Simulation summary

| Formula | Symmetry | System | experimental value | Method | Remark | Result |
|---|---|---|---|---|---|---|
| rhombohedral Cu9In2Zr | R-3m | neutral In on the Cu site (site 3 of 3), 36-site supercell, all Δμ = 0 relative to the elemental phases | - | MACE-MPA-0 (machine-learned potential) | - | E_f 0.55 eV |
| tetragonal Al5Ni2RuTi2(110) surface | P4/mmm | d_slab = 8.2 Å | - | SOGGA | doubtful: it includes the strain energy of another functional's geometry | E_surf 2.06 J m⁻² |
| tetragonal CaGa4V2(101) surface | I4/mmm | d_slab = 8.1 Å | - | rMS-RPBEl | - | theoretical energy gap 0.00 eV |
| orthorhombic Au5Cu(010) surface | Amm2 | d_slab = 5.7 Å | - | r²SCAN | - | theoretical energy gap 0.00 eV |
| monoclinic InS3Si | C2/m | two-dimensional crystal, 2 monolayers | - | mTASK | - | CBM depth below vacuum 3.80 eV |
| tetragonal AgCu5 | P4/mmm | - | - | PBEsol | - | elastic stiffness coefficient c33 171.4 GPa; elastic stiffness coefficient c44 85.06 GPa; Hill-averaged Poisson ratio 0.364; speed of sound (longitudinal, polycrystalline) 4.765 km/s; polycrystalline shear wave velocity 2.202 km/s; Debye temperature from elastic constants 320.2 K |
| monoclinic As3B2In2Sb(010) surface | Cm | d_slab = 3.7 Å | - | HSE06 | - | CBM depth below vacuum 3.77 eV |
| tetragonal AlRu2Sc3 | P4/mmm | - | - | PBEsol | - | electronic DOS in a window of about ±0.2 eV centered on the Fermi energy 0.503 states/eV per atom |
| PbSnS2 | Pmmn | (100) surface, 8.2 Å film | - | HSE06 | - | ionization potential (IP) 4.77 eV |
| tetragonal Mg2Rh2Sr | I4/mmm | Pb-for-Mg substitution, 1 in every 10 substituted | - | HSE06 | - | electronic DOS in a window of about ±0.4 eV centered on the Fermi energy 0.295 states/eV per atom |
| cubic NSc6Sn2(111) surface | Fm-3m | d_slab = 15.4 Å | - | PBEsol | - | electronic DOS in a window of about ±0.2 eV centered on the Fermi energy 1.192 states/eV per atom |
| Y2PtSi | Amm2 | - | - | PET-OMAD-S (machine-learned potential) | - | enthalpy of formation -1.07 eV per atom |
| trigonal CdS3SeZn3 | P3m1 | neutral Zn monovacancy (site 5 of 6), 48-site supercell, all Δμ = 0 relative to the elemental phases | - | r2SCAN+D3(BJ) | doubtful: it includes the strain energy of another functional's geometry | E_f 4.29 eV |
| SrScAs | P4/nmm | (101) surface, 11.6 Å film | - | r2SCAN+SOC | - | workfunction 3.42 eV |
| orthorhombic CaSb2Zn2(010) surface | Amm2 | d_slab = 12.9 Å | - | PBEsol | - | average distance from each atom to its closest neighbor 2.744 Å; height difference between the highest and lowest nuclei in the film 14.83 Å; shortest interatomic distance d_min 2.546 Å |
| monoclinic AgHg2InSSe3 | Cm | - | - | PBEsol | - | atomic volume 27.2 A^3/atom |
| KNaPdS2 | Cmc21 | (010) surface, 22.0 Å film | - | HISS | - | ionization potential (IP) 4.62 eV |
| tetragonal Cu9Pd2Rh | P4/mmm | neutral Cu monovacancy (site 3 of 4), calculated in a cell of 48 atoms | - | r²SCAN | - | electronic DOS in a window of about ±0.4 eV centered on the Fermi energy 0.555 states/eV per atom |
| tetragonal zinc tungstate | I4_1/a | - | ZnWO4 (P2/c): volume 11.03 Å³/atom (diffraction) | r²SCAN | - | atomic volume 11.2 A^3/atom |
| orthorhombic Cs2Pt3S4 | Fmmm | neutral S monovacancy, 36-site supercell, all Δμ = 0 relative to the elemental phases | - | SevenNet-l3i5 (machine-learned potential) | - | E_f 2.02 eV |
| orthorhombic S4SnTe | Pmn2_1 | two-dimensional crystal, 1-layer slab | - | TPSS | - | directional harmonic mean hole mass ⟨1/m_h*⟩⁻¹ 0.511 m_e |
| hexagonal CaGePt(10-10) surface | P-62m | d_slab = 6.1 Å | - | HSE06 | - | theoretical energy gap 0.00 eV |
| tetragonal Ga2SbY | P4/mmm | - | - | r²SCAN | - | cell parameter a 4.501 Å; c lattice constant 4.335 Å |
| orthorhombic Ta5W(010) surface | Cmmm | d_slab = 13.9 Å | - | PET-OMAD-S (machine-learned potential) | - | E_surf 2.54 J m⁻² |
| GeSi3C3Sn | C2 | neutral Sn-on-Si antisite (next to 2 C), 32-atom cell | - | HSE06 | - | theoretical maximum gap around the Fermi energy 0.785 eV; theoretical energy gap between occupied and unoccupied states 0.785 eV |
| orthorhombic Si2Sn3 | Imma | - | - | PBEsol | - | polycrystalline shear wave velocity 2.474 km/s; Debye temperature from elastic constants 269.3 K |
| tetragonal MgS3Y2(001) surface | I4/mmm | d_slab = 8.2 Å | - | r²SCAN | - | average distance from each atom to its closest neighbor 2.675 Å; height difference between the highest and lowest nuclei in the film 5.436 Å; shortest interatomic distance d_min 2.639 Å |
| tetragonal FeTi2(110) surface | I4/mmm | d_slab = 10.4 Å | - | r²SCAN | - | electronic DOS in a window of about ±0.2 eV centered on the Fermi energy 0.836 states/eV per atom |
| monoclinic BrCl2LiMg | P2_1/m | - | - | rVV10 | - | effective mass of electrons 0.36 m_e |
| tetragonal As2BaIrNi | I-4m2 | neutral Ni monovacancy, 25-site supercell, all Δμ = 0 relative to the elemental phases | - | vdW-DF-C09 | doubtful: it includes the strain energy of another functional's geometry | E_f 0.59 eV |
| orthorhombic AsAuTe | Pca2_1 | two-dimensional crystal, 2 monolayers | - | r2SCAN+rVV10 | - | ionization potential (IP) 4.85 eV |
| trigonal As2BaLaNi2 | P-3m1 | Sn-for-As substitution, 1 in every 8 substituted | - | PBEsol+DMFT | - | largest lasting magnetic moment of any d shell in the paramagnetic regime 0.150 μ_B; highest instantaneous on-site magnetic moment of the d electrons 0.981 μ_B |